Benchmark for C8H10N4NiO6S2 (P-1)

Volume. Calculations give 9.6 Å³/atom with r²SCAN+rVV10. Experiment gives 9.99 Å³/atom (300 K, diffraction).